Calculated properties

r2SCAN+U predicts that Cu3O4Sr (space group Cmmm, #65) has a volume per atom of 13.3 Å^3/atom.
r2SCAN+rVV10 predicts that PtV2Te3 (space group Pmmn) has a volume per atom of 26.3 Å^3/atom.
DFT (r2SCAN) predicts that InSi2SrTi (space group Pnma, #62) has a volume per atom of 22.8 Å^3/atom.
DFT (r2SCAN) gives Fe4Ir (space group I4/mmm, #139) a volume per atom of 12.5 Å^3/atom.
DFT (r2SCAN) gives AlO5ScSi (space group P21/c, #14) a volume per atom of 12.7 Å^3/atom.
r2SCAN+rVV10 gives AsHfLaO6 (space group P2/c, #13) a volume per atom of 12.8 Å^3/atom.
r2SCAN+rVV10 predicts that Y2Mn2Te5 (space group R-3m) has a volume per atom of 32.6 Å^3/atom.
rev-vdW-DF2 predicts that CuLa3S5 (space group P63cm, #185) has a volume per atom of 22.6 Å^3/atom.
r2SCAN+U+rVV10 predicts that Mn3Si4O12 (space group P-1) has a volume per atom of 11.9 Å^3/atom.
hybrid DFT (HSE06) gives calcium chromite (CaCr2O4) (space group Pmma, #51) a volume per atom of 11.6 Å^3/atom. Experimentally, CaCr2O4 (Pmmn) has a volume of 11.79 Å³/atom (diffraction).
DFT (r2SCAN) gives InPd3Si4 (space group P-62m, #189) a volume per atom of 17.4 Å^3/atom.
r2SCAN+rVV10 predicts that O5Sc2Sn (space group P-1, #2) has a volume per atom of 11.6 Å^3/atom.
DFT (r2SCAN) gives MnCo2CuAl4 (space group Cmmm) a volume per atom of 12.2 Å^3/atom.
DFT (r2SCAN) gives CoLaN (space group P42/mmc, #131) a volume per atom of 16.6 Å^3/atom.
DFT (r2SCAN) predicts that AgCaSe2 (space group R3m, #160) has a volume per atom of 24.6 Å^3/atom.
DFT (r2SCAN) predicts that InMo2Ti (space group P4/nmm, #129) has a volume per atom of 18.3 Å^3/atom.
r2SCAN+U+rVV10 predicts that Br2Co2O5Sr3 (space group Cmce, #64) has a volume per atom of 16.5 Å^3/atom.
DFT (r2SCAN) gives Cu5NbO4 (space group P-1) a volume per atom of 12.7 Å^3/atom.
DFT (r2SCAN) predicts that B6Ba3O16Si2 (space group P-1, #2) has a volume per atom of 11.5 Å^3/atom. In the lab, B6Ba3O16Si2 (P-1) shows a volume of 11.49 Å³/atom (298 K, diffraction).
r2SCAN+rVV10 predicts that Hg4PoTe3 (space group P-43m) has a volume per atom of 35.5 Å^3/atom.
DFT (r2SCAN) gives Ru16Si15Ta (space group Fm-3m, #225) a volume per atom of 12.6 Å^3/atom.
r2SCAN+rVV10 gives Mn2Nb9S6 (space group P-62m, #189) a volume per atom of 18.2 Å^3/atom.
r2SCAN+U predicts that CeCl6CoIn (space group Pc, #7) has a volume per atom of 28.5 Å^3/atom.
r2SCAN+rVV10 predicts that MoS6V2 (space group P63/mmc, #194) has a volume per atom of 17.7 Å^3/atom.